Task: estimate the WC result for the (11-20) face of AuBa2P (R-3m, #166) (4.6 Å film).
Answer: calculated direct band gap 1.124 eV

Task: estimate the HSE06 result for Al2In3PSb4 (Cm, #8).
Answer: calculated direct band gap 0.824 eV

Experiment gives YTaO4 (C2/c) an optical gap of 5.0 eV (single crystal, absorption edge from Tauc plots of polarized transmittance).
Q: What does vdW-DF3-opt2 give for YTaO4 (Pmn21)?
A: The calculated direct band gap is 3.387 eV.

Task: estimate the HSE06 result for the (010) face of CaMg5Se6 (C2/m, #12) (17.6 Å film).
Answer: calculated direct band gap 1.871 eV

Task: estimate the HSE12s result for a 2D sheet of B2O6U (C2/c, #15) (2 layers).
Answer: calculated direct band gap 5.505 eV and reciprocal of the direction-averaged inverse hole effective mass 6.297 mₑ

Q: What does HISS give for the (010) surface of OsBiSe (P21/c) (12.8 Å film)?
A: The calculated direct band gap is 0.974 eV.

Q: What does HISS give for the (100) face of Ag2Cl3Na (I4/mmm, #139) (7.8 Å film)?
A: The calculated direct band gap is 3.861 eV.

Task: estimate the HSE06+D3(BJ) result for a sheet of Zr3S2Se4 (C2/m) (3 layers).
Answer: calculated direct band gap 1.370 eV and reciprocal of the direction-averaged inverse hole effective mass 0.210 mₑ

Q: What does HSE12 give for the (110) face of PoSn (F-43m, #216) (10.2 Å film)?
A: The calculated direct band gap is 1.365 eV.

Task: estimate the PBEsol result for BeHgS2 (Pna21, #33).
Answer: calculated direct band gap 1.599 eV

Q: What does HSE12s give for the (11-20) face of Pd2Se6Te (P-31m, #162) (13.4 Å film)?
A: The calculated direct band gap is 0.943 eV.

As measured, bulk Y2Ti2O5S2 (Ruddlesden-Popper type layered perovskite, tetragonal, I4/mmm) has a band gap of 1.9 eV (powder, UV-vis diffuse reflectance spectroscopy).
Q: What does r²SCAN give for the (101) surface of Y2Ti2O5S2 (I4/mmm) (3.7 Å film)?
A: The calculated direct band gap is 1.984 eV.

Q: What does LDA give for the (11-20) face of Lu2O2Se (P-3m1, #164) (7.4 Å film)?
A: The calculated direct band gap is 1.821 eV.

Task: estimate the HISS result for the (11-20) face of CdCl6CsTl (P312, #149) (6.8 Å film).
Answer: calculated direct band gap 4.201 eV

Task: estimate the SOGGA result for the (11-20) face of BeNaP (P63/mmc, #194) (5.5 Å film).
Answer: calculated direct band gap 1.609 eV

Task: estimate the HSE06 result for the (100) face of Ca2MgSe3 (Immm, #71) (4.0 Å film).
Answer: calculated direct band gap 3.249 eV